[PET-OMat-S (machine-learned potential)] LiS [Fm-3m]: average volume per atom = 16.1 Å^3/atom
[MS0] InBr [Pm-3m, no. 221]: average volume per atom = 31.7 Å^3/atom [measured: InBr (Cmcm): volume = 32.67 Å³/atom (diffraction)]
[DFT-PBEsol] ScAl2CNO [R-3m] (remark: doubtful: the gap is so narrow that the bands may be inverted): me* = 0.59 m₀
[DFT-r2SCAN] MnFe3B4 [C2/c, no. 15]: electronic density of states near the Fermi level (within about 0.4 eV) = 0.445 states/eV per atom, degree of spin polarisation around EF = -33.99 %, max. atomic spin moment ms = 2.334 μB, energy relative to the Pmm2 ordering = 4.781 meV per atom